Calculated properties

Within PET-MAD-S 1.6 (machine-learned potential), a neutral Cd vacancy (site 3 of 4) in MgCd4HgTe6 (Cm) (36-atom cell, from the pure elements) is found to have a ΔEf of 2.43 eV.
Within LDA, a neutral missing antimony atom in La2Sb (No. 129) (24-atom simulation cell, La-rich chemical potentials) (remark: doubtful: it includes the strain energy of another functional's geometry) is found to have a ΔEf of 1.83 eV.
Measurements on FeB (Pnma) find an ordered moment of 1.1 μB (for Fe, 4 K, magnetisation). FeB (Pnma) was studied in PBEsol, where its D(E) averaged from about 0.2 eV below to about 0.2 eV above EF equals 0.803 states/eV per atom, its spin polarization near EF equals -76.78 % and its largest single-site spin moment (m_max) equals 1.164 μ_B.
Zr2Zn3 (0 0 1) (No. 63) (4.2 Å thick) was studied in LDA (remark: doubtful: it includes the strain energy of another functional's geometry), where its specific surface energy equals 2.08 J m-2.
GeSSe (No. 14) was studied in HSE06+D3, where its mean interlayer distance equals 6.382 Å.
Within PET-OMat-S (machine-learned potential), ordered Cd0.6Hg0.4Te (No. 44) (remark: without LO-TO splitting) is found to have an ω_max(Γ) of 139 cm⁻¹.
As measured, CdS (wurtzite, zincblende) has a band gap of 2.42 eV (300 K, direct). rock-salt CdS (Fm-3m) was studied in evGW0@PBEsol (remark: doubtful), where its theoretical largest energy gap near the Fermi level equals 0.752 eV and its theoretical HOMO-LUMO gap equals 0.752 eV.
KTlO (0 1 0) (No. 12) (3.6 Å thick) was studied in HSEsol, where its theoretical bandgap equals 2.53 eV.